When AsLa2N (Imma) is calculated with r²SCAN, the energy relative to the P4/mmm order is -112.3 meV/atom.
When GeHfN8Si4 (Pm) is calculated with MACE-MPA-0 (machine-learned potential), the formation energy is -0.96 eV/atom.
When CoGe4Pt3Zr4 (Pm) is calculated with r²SCAN, the reflectance at 589 nm is 50.06 %, the refractive index at 589 nm is 3.841, the extinction coefficient at 589 nm is 2.708, the refractive index at 193 nm is 1.988 and the extinction coefficient at 193 nm is 2.218.
We ran HSE06 on LaPd5 (F-43m) and found that its density of states within about 0.2 eV of the Fermi level is 0.536 states/eV per atom, its shear modulus (Hill average) is 31.67 GPa, its Young's modulus (Hill average) is 87.65 GPa, its elastic constant C11 is 160.9 GPa, its elastic constant C12 is 108.2 GPa and its elastic constant C44 is 35.77 GPa.
When KInBiH (P3m1) is calculated with r²SCANh, the computed band gap is 0.77 eV.
We ran GGA-PBEsol on BiPd5 (Cmme) (+0.75% uniaxial strain along [100]) and found that its density of states within about 0.4 eV of the Fermi level is 0.789 states/eV per atom, its energy relative to the unstrained cell is 0.337 meV/atom and its uniaxial stress, positive in tension is 0.888 GPa.
We ran GGA-PBEsol on CoFe5Pd4 (Cmmm) and found that its lattice constant a is 3.753 Å, its lattice constant b is 18.54 Å, its lattice constant c is 3.655 Å, its density is 9.975 g/cm³ and its mean distance to the nearest neighbour is 2.567 Å.
When TaPd4 (I4/m) is calculated with MACE-MPA-0 (machine-learned potential), the shear modulus (Hill average) is 68.47 GPa, the Young's modulus (Hill average) is 183.5 GPa, the elastic constant C11 is 254.7 GPa, the elastic constant C12 is 131.2 GPa, the elastic constant C13 is 176.0 GPa and the elastic constant C33 is 252.6 GPa.
We ran GGA-PBEsol on AlC2Mo2Ti (P63/mmc) and found that its density of states within about 0.4 eV of the Fermi level is 0.439 states/eV per atom, its shear modulus (Hill average) is 141.8 GPa, its Young's modulus (Hill average) is 353.9 GPa, its elastic constant C11 is 413.6 GPa, its elastic constant C12 is 155.1 GPa and its elastic constant C13 is 145.4 GPa.
When O2Sn (I4/m) is calculated with r²SCAN, the electron effective mass is 0.31 m_e. As measured, O2Sn (P42/mnm) has an electron mass of 0.3 m_e (density-of-states).
When Al5N2P2Sb (I-4m2) is calculated with HSE06, the computed band gap is 0.00 eV.
We ran LDA on AuFePd4 (Pmmm) (spins up-up-down-down) and found that its largest spin moment on one atom is 3.053 μB and its energy relative to the parallel start is 63.22 meV per Fe atom.
We ran GGA-PBEsol on La3Ag3Si2Ge (P-62m) (on the lattice of Gd3Ag3Si2Ge) and found that its density of states within about 0.2 eV of the Fermi level is 0.222 states/eV per atom, its shear modulus (Hill average) is 45.80 GPa, its Young's modulus (Hill average) is 122.2 GPa, its elastic constant C11 is 152.9 GPa, its elastic constant C12 is 86.75 GPa and its elastic constant C13 is 116.4 GPa.
When C3H3BrN2S3 (P21/m) is calculated with r²SCAN+D3(BJ)+SOC, the computed smallest direct gap is 1.749 eV.
When Cu3Ti2 (I4/mmm) (+1% biaxial strain in the (001) plane) is calculated with SevenNet-l3i5 (machine-learned potential), the volume is 14.0 Å³/atom. In the lab, unstrained Cu3Ti2 (I4/mmm) shows a volume of 13.77 Å³/atom (diffraction).
We ran sX-LDA on Bi2Se3 (C2/m) and found that its computed band gap is 0.76 eV. When Bi2Se3 (tetradymite, R-3m) is measured, the band gap is 0.27 eV (298 K).
When CrFe3Ta4 (I4/mmm) (I4/mmm order with 42% unlike pairs) is calculated with GGA-PBEsol, the volume is 13.9 Å³/atom.
When V5B6 (Cmmm) is calculated with PET-OMat-S (machine-learned potential), the formation energy is -0.82 eV/atom.
When AsCaRh (P213) is calculated with WC, the volume is 21.4 Å³/atom.
We ran PET-OMat-S (machine-learned potential) on Cu2In2STe3 (C2) (+2.4% uniaxial strain along [001], other dimensions held) and found that its energy relative to the unstrained cell is 3.141 meV/atom and its uniaxial stress, positive in tension is 1.465 GPa.
When Nb2Se8TaW (P-6m2) is calculated with mBEEF, the density of states within about 0.4 eV of the Fermi level is 0.545 states/eV per atom.
We ran vdW-DF3-opt1 on Au4Zn (I4/mmm) and found that its density of states within about 0.2 eV of the Fermi level is 0.280 states/eV per atom.
We ran GGA-PBEsol on BaInCuS3 (Cmcm) and found that its volume is 21.4 Å³/atom.
When Li12As2BiP (Imm2) (-3.6% uniaxial strain along [010], other dimensions held) is calculated with r²SCAN+D4 (remark: doubtful), the hole mass (harmonic mean over directions) is 0.448 m_e.